r2SCAN meta-GGA run on Nb2O5 (No. 10), -2% axial strain in the [010] direction finished: volume = 13.6 Å³/atom; vs experiment: unstrained Nb2O5 (C2/c): volume 11.91 Å³/atom (diffraction)
SevenNet-l3i5 (machine-learned potential) run on Mo6AlIn (Pm-3) finished: shear modulus (Hill average) = 70.19 GPa, Young's modulus (Hill average) = 192.8 GPa, elastic constant C11 = 396.9 GPa, elastic constant C12 = 181.1 GPa, elastic constant C44 = 52.27 GPa, Poisson's ratio (Hill average) = 0.373